Computed values

Calculations on NdNi4As3 (space group P4/mmm, No. 123) with r2SCAN yield a volume of 15 Å³ per atom.

Calculations on KSr3F6 (space group R-3m) with rev-vdW-DF2 yield a volume of 20 Å³ per atom.

With r2SCAN, we obtain for Zr2PTe (space group P63/mmc, No. 194) (spin-paired calculation) a volume of 22 Å³ per atom.

With r2SCAN+rVV10, we obtain for Hg3CrO6 (space group R3m, No. 160) (spin-paired calculation) a volume of 15 Å³ per atom.

Calculations on YBe2B2C (space group I4/mmm) with PBEsol yield a volume of 10 Å³ per atom.

Calculations on AgTaS2 (space group R3m) with r2SCAN yield a volume of 18 Å³ per atom.

Calculations on Y3Ni3C2 (space group P-4m2, No. 115) with r2SCAN yield a volume of 16 Å³ per atom.

Calculations on KSCl6 (space group R-3m, No. 166) with r2SCAN yield a volume of 26 Å³ per atom.

Calculations on NaSnS (space group P-3m1) with r2SCAN+rVV10 yield a volume of 29 Å³ per atom.

With r2SCAN, we obtain for AcAgH3 (space group Pm-3m, No. 221) a volume of 13 Å³ per atom.

Calculations on KLa2PaO6 (space group P-3m1, No. 164) with r2SCAN yield a volume of 16 Å³ per atom.

Calculations on KCaP (space group P63/mmc, No. 194) with r2SCAN+rVV10 yield a volume of 25 Å³ per atom.

With vdW-DF3-opt2, we obtain for KIrCdH6 (space group R3m, No. 160) a volume of 13 Å³ per atom.

Calculations on YSc3Ge4 (space group Pmm2) with r2SCAN yield a volume of 20 Å³ per atom.

With r2SCAN+rVV10, we obtain for Rb2Ti2O5 (space group C2/m, No. 12) a volume of 16 Å³ per atom.

Calculations on LuCrB4 (space group Cmmm, No. 65) with r2SCAN yield a volume of 9 Å³ per atom.

With r2SCAN, we obtain for AcSbTe (space group I4/mmm, No. 139) a volume of 34 Å³ per atom.

With r2SCAN, we obtain for HoLuO3 (space group Pnma, No. 62) a volume of 13 Å³ per atom.

Calculations on SrYbNi2P2 (space group P63/mmc) with r2SCAN yield a volume of 18 Å³ per atom.

With r2SCAN+rVV10, we obtain for Cs2AgSbI6 double perovskite a volume of 42 Å³ per atom.

Calculations on Rb2KGe3Cl9 (space group P3c1) with r2SCAN+rVV10 yield a volume of 29 Å³ per atom.

With r2SCAN, we obtain for Be (space group Pm-3n, No. 223) a volume of 8 Å³ per atom. In the lab, Be (P63/mmc) shows a volume of 8.11 Å³/atom (diffraction).

With r2SCAN+rVV10, we obtain for KLiO (space group P63/mmc, No. 194) a volume of 13 Å³ per atom.

With r2SCAN, we obtain for Ba2Ge (space group I4/mcm, No. 140) a volume of 43 Å³ per atom. In experiments on Ba2Ge (Pnma), the volume is 38.42 Å³/atom (diffraction).

Calculations on ThGeS (space group I4/mmm, No. 139) with r2SCAN+rVV10 yield a volume of 22 Å³ per atom. In experiments on it, the volume is 22.18 Å³/atom (diffraction).

Calculations on ScNb2Al (space group Fm-3m) with r2SCAN+rVV10 yield a volume of 18 Å³ per atom.

Calculations on herzenbergite (SnS) with optB86b-vdW yield a volume of 24 Å³ per atom. Measurements on it find a volume of 24.19 Å³/atom (diffraction).

With optB86b-vdW, we obtain for Sn2Sb2Po5 (space group P-3m1) a volume of 34 Å³ per atom.

With r2SCAN, we obtain for CaTi2N3 (space group P-3m1, No. 164) a volume of 11 Å³ per atom.

With r2SCAN+rVV10, we obtain for PtS2 (space group P63mc, No. 186) a volume of 19 Å³ per atom. In the lab, PtS2 (P-3m1) shows a volume of 18.26 Å³/atom (diffraction).

Calculations on Li2CN2 (space group I4/mmm, No. 139) with HSE06 yield a volume of 12 Å³ per atom. Experiment gives it a volume of 11.78 Å³/atom (diffraction).

Calculations on B20 RhSi (space group P213) with r2SCAN yield a volume of 13 Å³ per atom. Experiment gives RhSi (P21/c) a volume of 13.04 Å³/atom (diffraction).